crystal & symmetry & system & method & remark & result & experimental value \\
\hline
Ca3MgO12 & C2 & - & HSE06 & - & density ρ 3.040 g/cm^3; avg. NN distance rNN 1.644 Å; a-axis length 12.74 Å; lattice constant b 5.594 Å; c 5.765 Å; angle β between the conventional lattice vectors a and c 116.5 ° & - \\
Co₂Cu₅ & R-3m & - & optPBE-vdW & doubtful: it includes the strain energy of another functional's geometry & E_form 0.0 eV per atom & - \\
Sc₃Ta₂NbC₆ & - & (010)-oriented slab, film thickness ca. 14 Å, Miller–Bravais indices {11-20} in the hexagonal parent, Y substitution at the outermost Sc positions & PBEsol & - & work function 3.4 eV & - \\
Mg₄MnPd₅ & P4/mmm & (110) facet, 6.4 Å thin film & PBEsol & not the ground state & spin polarization around the Fermi energy -8.27 %; maximum site-projected spin moment 4.090 μ_B & - \\
ZnAl₂O₄ spinel & Fd-3m & S substitutional on O, 1 in every 16 substituted & HSE06 & - & calculated widest band gap in the vicinity of the Fermi level 4.522 eV; calculated gap between the highest occupied and lowest unoccupied levels 4.522 eV & - \\
SrRh₂O₆ & P-31m & (11-20) facet, 5.2 Å thin film & r2SCAN+D3(BJ)-ATM & - & net magnetization 0.0 μ_B/atom & - \\
Bi₃Te₂S & P-3m1 & Br substitutional on S, 1 in every 6 substituted & r2SCAN+rVV10 & - & energy of substitution -0.2 eV & - \\
PdNiCu & I4mm & - & PBEsol & - & net magnetization 0.2 μ_B/atom & - \\
ZrTiW2Si8 & C222 & neutral Si vacancy (next to 5 Si, 2 Ti, 2 W and 1 Zr), 24-atom cell & r2SCAN & - & density of states within about 0.4 eV of the Fermi energy 0.304 states/eV per atom & - \\
In₂AlN₂As & Imm2 & Ge substitutional on In, 1 in every 10 substituted & MACE-MPA-0 (machine-learned potential) & - & energy of substitution 0.4 eV & - \\
HgZn2SSe2 & Imm2 & (010) surface, 8.1 Å film & MS1 & doubtful: it includes the strain energy of another functional's geometry & specific surface energy 0.3 J/m² & - \\
TaPt₂Pd & Pmmn & W substitutional on Ta, 1 in every 8 substituted & PBEsol & - & density of states within about 0.4 eV of the Fermi energy 0.486 states/eV per atom & - \\
Sc₂Ir₆B & Fm-3m & - & r2SCAN & - & a-axis length 8.011 Å; density ρ 16.20 g/cm^3; avg. NN distance rNN 2.243 Å; min. internuclear distance 2.075 Å & a = 7.965 Å (ordered double perovskite boride (boron-vacancy ordered, K2PtCl6-type arrangement), X-ray diffraction) \\
Ti₄C₃As & P6₃/mmc & - & PBEsol & - & density of states within about 0.4 eV of the Fermi energy 0.362 states/eV per atom; isotropic shear modulus μ (Hill approximation) 119.0 GPa; Hill-averaged Young's modulus 300.9 GPa; elastic stiffness constant C11 335.4 GPa; elastic stiffness constant C12 149.3 GPa; elastic stiffness constant C13 151.1 GPa & - \\
CuSnSbSe₃ & P2₁/m & (010) facet, 4.0 Å thin film & HSE12s & - & conduction band minimum below the vacuum level 4.1 eV & - \\
Cu4Zn2Sn2TeS5Se2 & P1 & middle pair & HSE06 & - & a-axis length 7.942 Å; lattice constant b 10.49 Å; c 10.48 Å; minimum distance between the two tellurium atoms 4.266 Å & - \\
ordered Al₂Te₀.₅S₂.₅ & Imm2 & - & HSE06 & - & calculated bandgap energy 3.5 eV & - \\
YSc2GaN4 & Pm & Ti substituting for Sc (site 2 of 2), 1 in 8 & PBEsol & - & energy of substitution 0.9 eV & - \\
CuSn₂ & Fm-3m & Pb substitutional on Sn, 1 in every 16 substituted & r2SCAN & doubtful: it includes the strain energy of another functional's geometry & energy of substitution 0.1 eV & - \\
InGaAl3Sb5 & P1 & As substituting for Sb (next to 2 Al and 2 In), 1 in 15 & evGW@r2SCAN & - & calculated widest band gap in the vicinity of the Fermi level 1.480 eV; calculated gap between the highest occupied and lowest unoccupied levels 1.480 eV & - \\
CuGePSe & R3m & (11-20) facet, 17.3 Å thin film & OFR2 & - & density of states within about 0.2 eV of the Fermi energy 0.169 states/eV per atom & - \\
AgZnVO4 & I-4 & (100) surface, 5.1 Å film & HSE06 & - & calculated bandgap energy 3.9 eV & - \\
Pd2AgSn2 & P-3m1 & (10-10) surface, 3.9 Å film & r2SCAN & - & work function 4.5 eV & - \\
SnPt₄S₁₀ & C2/m & neutral S vacancy defect (site 4 of 5), calculated in a cell of 30 atoms & optB88-vdW & - & calculated widest band gap in the vicinity of the Fermi level 0.528 eV; calculated gap between the highest occupied and lowest unoccupied levels 0.528 eV & - \\